DFT results

1. C2H4Sb4 (Cc): HSE06+D3(BJ) calculated direct band gap 1.717 eV
2. KAgMnCl6 (P312): r2SCAN formation energy per atom -1.28 eV atom⁻¹
3. Li2PbGeS3Se (Cmm2), 44% unlike-species pairs, Cm ordering: r2SCAN volume per atom 21.8 Å³ per atom
4. UAg2Ge2 (I4/mmm): LDA D(E) averaged from about 0.2 eV below to about 0.2 eV above EF 1.748 states/eV per atom, spin polarisation in the vicinity of the Fermi level 74.45 %, maximum atom-resolved spin moment 2.210 μB
5. Hf4AlC3 (P63/mmc), -0.5% (11-20) biaxial strain: r2SCAN lattice constant a 3.271 Å, c-axis lattice parameter 24.77 Å, calculated density 11.20 g/cm^3, mean nearest-neighbour distance 2.338 Å, minimum first-shell distance around C 2.216 Å, largest C–ligand distance in the first coordination shell 2.374 Å
6. Zr2MnHg (P4/mmm), external pressure of 7.5 GPa: PBEsol calculated band gap Eg 0.00 eV
7. Sc4IrNi2Zn (R-3m): r2SCAN formation energy per atom -0.65 eV atom⁻¹
8. cubic Nb3Sn, uniaxial strain ∥ [001]: +2.4%: MS-PBEl calculated band gap Eg 0.00 eV [measured: unstrained Nb3Sn (A15, Pm-3n): band gap = 0 eV (a metal, no gap)]
9. Hg4ZnSeTe4 (I-4m2): r2SCANh calculated band gap Eg 0.20 eV
10. Lu2Pt3PdGa2 (P3m1): MACE-MPA-0 (machine-learned potential) frequency of the lowest Γ-point optical mode (negative values denote imaginary frequencies) 52.37 1/cm
11. FeOF (P41212): PBEsol (remark: not the ground state; doubtful) C44 58.29 GPa, ν_VRH 0.240, polycrystalline longitudinal sound velocity 5.819 km/s, transverse sound velocity vt of the polycrystalline aggregate 3.403 km/s, Debye temperature derived from elastic moduli 519.6 K
12. Mo8Co (I4/mmm): r2SCAN bulk elastic modulus 258 GPa
13. Ta6Mo (I4/mmm), external pressure of 6 GPa: LDA (VWN) D(E) averaged from about 0.2 eV below to about 0.2 eV above EF 1.168 states/eV per atom
14. KMnCl3 (Pm-3m), -3% (111) biaxial strain, out-of-plane dimension fixed: HSE06 (remark: doubtful) directionally averaged hole effective mass (harmonic mean) 0.983 mₑ
15. Mg2GdCu (I4/mmm), in the unit cell of Mg2GdAg: r2SCAN transverse sound velocity vt of the polycrystalline aggregate 1.444 km/s, Debye temperature derived from elastic moduli 172.9 K
16. orthopyroxene MgGeO3, -2.25% (001) biaxial strain: r2SCAN (remark: without LO-TO splitting) maximum zone-center phonon frequency (no LO-TO splitting) 935 1/cm [measured: unstrained MgGeO3 (Pbca): highest zone-centre phonon = 903 cm⁻¹ (powder, micro-Raman spectroscopy)]
17. Mg3NiO4 (Cmmm): HSE06 transverse sound velocity vt of the polycrystalline aggregate 5.369 km/s, Debye temperature derived from elastic moduli 842.9 K
18. K3AuS2 (R32): r2SCAN volume per atom 39.9 Å³ per atom
19. Mg4Li3Ge (R-3m): SCAN D(E) averaged from about 0.2 eV below to about 0.2 eV above EF 0.339 states/eV per atom
20. C5H5Br5 (P21/c), external pressure of 2 GPa: HSE06+D3(BJ) calculated band gap Eg 4.82 eV
21. CoAg2Sn4 (C2/m): PBEsol frequency of the lowest Γ-point optical mode (negative values denote imaginary frequencies) 56.55 1/cm
22. TaV2 (Cmmm), uniaxial strain ∥ [100]: +0.8%: r2SCAN lattice constant a 4.437 Å, b lattice parameter 13.06 Å, c-axis lattice parameter 3.109 Å, calculated density 10.43 g/cm^3, mean nearest-neighbour distance 2.611 Å, minimum first-shell distance around Ta 2.667 Å
23. InGaSSe (Pmn21), -1% (001) biaxial strain: LDA calculated direct band gap 1.450 eV
24. NpBr4 (I41/amd), +2.25% (100) biaxial strain: PBEsol maximum atom-resolved spin moment 3.091 μB, E_strain 6.484 meV/atom, mean biaxial stress (tension positive) 1.474 GPa
25. MgZnS2 (P1), P1 ordering: HSE06 volume per atom 21.3 Å³ per atom
26. ZnSnSe3 (R-3): PBEsol bulk elastic modulus 32 GPa
27. In2TaNbO8 (P2): PBEsol directionally averaged hole effective mass (harmonic mean) 1.959 mₑ
28. C6H4FNO2 (P-1), external pressure of 1.5 GPa: rVV10 calculated direct band gap 3.490 eV
29. CdGa2SiO6 (R3): r2SCAN (remark: doubtful: the result may have an error that comes from the set-up or the analysis) mean radius of the first coordination shell around the gallium site 2.007 Å
30. Na2H4ScO4Cl (P4/nmm), in the unit cell of Na2H4AlO4Cl: HSE06 calculated band gap Eg 6.53 eV
31. Sc8Ru2ZnHg (I4/mmm): PET-OMat-S (machine-learned potential) (remark: without LO-TO splitting) maximum zone-center phonon frequency (no LO-TO splitting) 273 1/cm
32. Mo3S4Se2 (P3m1): rev-vdW-DF2 volume per atom 19.3 Å³ per atom